Computed values

formula & space group & system & theory & remark & result & lab value \\
\hline
Ge2Si & P-3m1 & - & r2SCAN & - & lowest optical phonon at the zone centre (negative if imaginary) 69.27 cm⁻¹ & - \\
TaCrCN & R3m & - & AM05 & - & magnetic moment 0.47 μB per atom & - \\
Ti3O & P312 & - & PBEsol & - & density of states within about 0.4 eV of the Fermi level 0.632 states/eV per atom & - \\
CdMn3Te4 & R3m & - & PBE & - & theoretical band gap 0.16 eV & - \\
NaZn2Ge2 & I4/mmm & uniaxial strain ε = +2% along [001] & PBEsol & without LO-TO splitting & highest zone-center phonon 239 cm⁻¹ & - \\
zinc-blende cadmium selenide & - & - & SCAN & - & volume 28.7 Å³ per atom & CdSe (P63mc): volume 28.05 Å³/atom (diffraction) \\
ordered InAs0.25P0.75 & P-43m & - & RPBE & - & shear modulus (Hill average) 29.24 GPa; Young's modulus (Hill average) 74.08 GPa; elastic constant C11 79.54 GPa; elastic constant C12 39.63 GPa; elastic constant C44 37.78 GPa & - \\
K2Mn5Sn3 & I4/mmm & - & PBE & - & lattice constant a 4.674 Å; lattice constant c 22.37 Å & - \\
InCu3O2 & R-3m & (0001)-plane biaxial strain: +1.2% & CHGNet 0.3.0 (machine-learned potential) & without LO-TO splitting & highest zone-center phonon 503 cm⁻¹ & - \\
SbBr3 (antimony tribromide) & C2/m & - & PET-MAD-S 1.6+D3(BJ) (machine-learned potential) & - & volume 33.4 Å³ per atom & SbBr3 (P212121): volume 34.39 Å³/atom (diffraction) \\
KAg2PS4 & I-42m & - & MACE-MPA-0 (machine-learned potential) & - & volume 23.4 Å³ per atom & volume 22.56 Å³/atom (diffraction) \\
cubic double perovskite strontium magnesium tungstate & - & - & PBE & doubtful & electron effective mass 1.08 electron masses & - \\
R8 germanium & - & - & r2SCAN & - & density of states within about 0.2 eV of the Fermi level 0.068 states/eV per atom; energy relative to the P63/mmc structure 166.0 meV/atom & - \\
smithsonite (ZnCO3) & R-3c & - & r2SCAN & - & lattice constant a 4.650 Å; lattice constant c 14.96 Å; density 4.459 g/cm³; mean distance to the nearest neighbour 1.449 Å; shortest distance from C to its first shell of neighbours 1.285 Å; longest distance from C to its first shell of neighbours 1.285 Å & a = 4.651, c = 14.977 Å (smithsonite), density 4.4 g/cm³ (298 K) \\
15R-zinc sulphide & - & uniaxial strain ε = -1% along [1-100] & PBE & - & theoretical band gap 2.02 eV & unstrained ZnS (sphalerite, F-43m): band gap 3.6 eV (at Γ) \\
BeCdNCl & P3m1 & - & LDA & - & hole mass (harmonic mean over directions) 0.460 m_e & - \\